Computed values

Compound & Symmetry & Case & Theory & Remark & Result & expt. \\
\hline
RbMgBi & No. 129 & -0.75% biaxial strain in the (110) plane & mBEEF & - & strain energy per atom 0.632 meV/atom; average in-plane stress (tensile positive) -0.336 GPa & - \\
Ca2Ag & No. 139 & - & PET-OMAD-S (machine-learned potential) & - & cell volume per atom 30 Å3/atom & - \\
AsSeCl & No. 156 & +1.5% biaxial strain in the (0001) plane & rVV10 & - & cell volume per atom 25 Å3/atom & - \\
α-cristobalite-like carbon dioxide & - & - & TM & - & cell volume per atom 7 Å3/atom & CO2 (Pa-3): volume 14.82 Å³/atom (150 K, diffraction) \\
La2Zr2O5S2 & No. 139 & at 6 GPa & PET-MAD-S 1.6 (machine-learned potential) & - & frequency of the lowest Γ-point optical mode (negative values denote imaginary frequencies) 48.24 cm⁻¹ & - \\
Ba2PtSe & No. 166 & - & DD-RSH-CAM & - & calculated bandgap energy 2.2 eV & - \\
Ir2CuAl & No. 225 & - & r²SCAN & without LO-TO splitting & highest Γ-point phonon frequency 325 cm⁻¹ & - \\
ZnCdAl2Cl8 & No. 1 & - & r2SCAN+D3(BJ)-ATM & - & E_f -1.6 eV/atom & - \\
NiSn & No. 194 & - & BEEF-vdW & without LO-TO splitting & highest Γ-point phonon frequency 239 cm⁻¹ & - \\
SrZn2P2 & P-3m1 & at 6 GPa & HSE06@PBE & - & calculated bandgap energy 1.4 eV & SrZn2P2 (P-3m1) at ambient pressure: band gap 1.7 eV (powder, diffuse reflectance) \\
Ga4P3Sb & No. 121 & - & PET-OMat-S (machine-learned potential) & - & E_f -0.3 eV/atom & - \\
cubic NaTaO3 & Pm-3m & - & DFT-LDA & - & cell volume per atom 12 Å3/atom & volume 12.15 Å³/atom (diffraction) \\
Au5Al & No. 189 & - & PET-OMat-S (machine-learned potential) & - & bulk modulus B 127 GPa & - \\
Zr4CN3 & No. 38 & - & GGA-PBEsol & - & cell volume per atom 12 Å3/atom & - \\
Au2Br3Cl & No. 6 & at 8 GPa & r2SCAN+D3(BJ) & without LO-TO splitting & highest Γ-point phonon frequency 259 cm⁻¹ & - \\
MgCd2WN4 & No. 121 & - & PET-MAD-S 1.6 (machine-learned potential) & - & cell volume per atom 15 Å3/atom & - \\
Nb2WAlC2 & No. 186 & - & PET-OMAD-S (machine-learned potential) & - & frequency of the lowest Γ-point optical mode (negative values denote imaginary frequencies) 55.87 cm⁻¹ & - \\
TaW3 & No. 71 & - & GGA-PBEsol & without LO-TO splitting & highest Γ-point phonon frequency 217 cm⁻¹ & - \\
MgCuZn2O4 & No. 25 & - & HSE & - & magnetic moment 0.1 Bohr magnetons per atom & - \\
rock-salt yttrium(III) nitride & No. 225 & - & optB86b-vdW & - & cell volume per atom 15 Å3/atom & volume 14.50 Å³/atom (diffraction) \\
Ta4Al & No. 87 & - & HSE & - & E_f -0.1 eV/atom & Ta4Al (phase not stated): formation enthalpy -43.5 kJ/mol (298 K, Knudsen effusion mass spectrometry) \\
Ru3As7P5 & No. 1 & +2% uniaxial strain along [010] & r²SCAN & doubtful & total (electronic + ionic) dielectric constant 22 & - \\
SrMgPdGe2 & I-4m2 & - & r²SCAN & - & cell length a 4.315 Å; lattice parameter c 11.17 Å; density 5.806 g/cc; average nearest-neighbor distance 2.723 Å; shortest Ge–neighbor distance in the first coordination shell 2.509 Å; longest Ge bond length in the first coordination shell 2.649 Å & - \\
Ti2WB6 & No. 166 & - & rMS-RPBEl & - & density of electronic states g(E) within roughly 0.2 eV on either side of the Fermi level 0.261 states/eV per atom & - \\